Computed values

- PtPd3Sb [C2/m], neutral platinum-site vacancy (V_Pt), calculated in a cell of 30 atoms: PBEsol mean outward displacement of first-shell atoms from the defect site -0.039 Å, largest host-atom relaxation distance 0.107 Å
- Nb3B2 [P4/mbm], (101) surface plane, 4.3 Å thick layer: PET-OMat-S (machine-learned potential) E_surf 3.06 J/m²
- CaIn2Ir4Ge4, slab cut parallel to the (001) plane, thickness t ≈ 13 Å (ordered-cell indices): HSE06 workfunction 5.03 eV
- Ba4Rh2AgAuN2 [I4/mmm]: PBEsol+DMFT highest long-lived on-site d-electron moment in the paramagnetic (PM) phase 0.058 μ_B, max. d-shell μ_inst 1.183 μ_B, mass enhancement m*/m 1.041
- Ga2Al2PSb2As [Pmm2]: r2SCAN hole eff. mass (directional harmonic avg.) 0.168 m0, G_VRH 40.15 GPa, Young's modulus (Voigt–Reuss–Hill average) 100.1 GPa, mixing energy relative to Ga2Al2PAs3 and Ga2Al2PSb3 in the Pmm2 structure 29.66 meV per atom, Voigt-Reuss-Hill Poisson ratio ν_VRH 0.246, empirically predicted hardness H_V 6.062 GPa
- B1 PbTe: LDA calculated largest gap near E_F 0.678 eV, calculated HOMO-LUMO energy gap ΔE_HL 0.678 eV; vs experiment: band gap 0.31 eV (rock salt, 300 K)
- YbB6 [Pm-3m]: PBEsol ΔH_f -0.46 eV/atom
- Ni2AuInSb [P3m1], (11-20) surface plane, 6.3 Å thick layer: LDA electronic density of states near the Fermi level (within about 0.2 eV) 0.715 states/eV per atom
- Ru2IrNiAl4 [Pmm2]: mBEEF volume 12.7 Å³ per atom
- LaAlGe2, slab cut parallel to the (001) plane, about 7 Å thick, orientation given in the ordered crystal's axes, with copper in place of the outermost aluminum: HSE06 (remark: doubtful: this k-mesh is coarse for a metal) workfunction 3.99 eV
- Ir3Cu [C2/m], neutral Ir vacancy (next to 4 Cu and 8 Ir), 36-atom cell, Ir-rich: r2SCAN E_form 1.84 eV
- Ti3SiO8 [Pm]: r2SCAN lattice constant a 5.686 Å, lattice parameter b 3.662 Å, length of lattice vector c 8.704 Å
- Zr4Ag3Pd5Sn4 [P-43m]: HSE06 (remark: doubtful: the cell and its end members may not have kept one structure) mixing energy relative to ZrPd2Sn and ZrAg2Sn in the Fm-3m structure -36.41 meV per atom
- ScSb [P63/mmc], (11-20) surface plane, 6.1 Å thick layer: r2SCAN CBM depth below vacuum 4.27 eV
- MgAgBi, (110) film, about 12 Å thick: HSE06 workfunction 4.09 eV
- AlCl3, lead-on-aluminum substitution (Pb_Al) in a sheet, site fraction 1/8: PBEsol net magnetic moment of the simulation cell (spin only) 1 μ_B, largest local spin magnetic moment μ_spin 0.194 μ_B
- Ta2RuNiSi2 [R3m], (11-20) surface plane, 4.1 Å thick layer: PBEsol+DMFT highest long-lived on-site d-electron moment in the paramagnetic (PM) phase 0.053 μ_B, max. d-shell μ_inst 1.501 μ_B
- Zr2TaFe, (110) film, about 9 Å thick, with Co for the outermost Fe: HSEsol calculated band-gap energy 0.00 eV
- NpOS [P4/nmm], neutral oxygen-site vacancy (V_O), calculated in a cell of 24 atoms: PBEsol+SOC electronic density of states near the Fermi level (within about 0.4 eV) 1.623 states/eV per atom, net magnetic moment of the simulation cell (spin only) 22.93 μ_B, largest local spin magnetic moment μ_spin 2.910 μ_B, highest atom-resolved orbital moment m_L in absolute value 2.521 μ_B
- AgCu2Al4 [Fmm2]: r2SCAN lattice constant a 3.932 Å, lattice parameter b 3.933 Å, length of lattice vector c 26.51 Å, theoretical density 5.555 g/cm3, mean NN distance 2.643 Å, average bond length from Al to its 12 closest atoms 2.766 Å
- Nb3Au2 [I4/mmm], iridium-on-gold substitution (Ir_Au), x_Ir = 10%: PBEsol electronic density of states near the Fermi level (within about 0.4 eV) 0.691 states/eV per atom
- Pt2S2SeTe [P2/m], neutral sulfur on the selenium site (S_Se), calculated in a cell of 24 atoms: r2SCAN+rVV10 mean outward displacement of first-shell atoms from the defect site -0.030 Å, largest host-atom relaxation distance 0.080 Å
- Ag3In [P63/mmc]: PBEsol (remark: doubtful) electronic density of states near the Fermi level (within about 0.4 eV) 0.310 states/eV per atom
- BaMgSi [Pnma], (010) surface plane, 7.1 Å thick layer: PBEsol calculated band-gap energy 0.00 eV
- VSe2 [R3m], sheet, 1 layer: LDA workfunction 5.75 eV; vs experiment: VSe2 (P-3m1): work function 5 eV (film, 1 layer, 300 K, synchrotron photoemission)
- Sc3Pd2NiSn3 [P-62m], neutral interstitial scandium (Sc_i), calculated in a cell of 27 atoms: r2SCAN electronic density of states near the Fermi level (within about 0.4 eV) 0.444 states/eV per atom
- PbFCl-type NdSF, (001) surface plane, 13.6 Å thick layer: r2SCAN (remark: doubtful: the cell isn't fully relaxed) E_vac − E_VBM 6.72 eV
- NiCr2TiO6 [R3], niobium-on-titanium substitution (Nb_Ti), site fraction 1/4: r2SCAN+rVV10 calculated largest gap near E_F 1.734 eV, calculated HOMO-LUMO energy gap ΔE_HL 0.000 eV
- Pd5Ni3 [P4/mmm]: PBEsol electronic density of states near the Fermi level (within about 0.4 eV) 1.464 states/eV per atom, spin polarization P close to the Fermi level -52.79 %, largest local spin magnetic moment μ_spin 0.904 μ_B
- KAg2VO4 [I-42m]: r2SCAN (remark: doubtful) conduction-band effective mass 1.18 m0
- InCuSb [F-43m]: r2SCAN (remark: doubtful) electronic density of states near the Fermi level (within about 0.4 eV) 0.453 states/eV per atom
- Ta5Co [C2/m], (100) surface, 9.6 Å film: r2SCAN (remark: doubtful: it includes the strain energy of another functional's geometry) E_surf 2.83 J/m²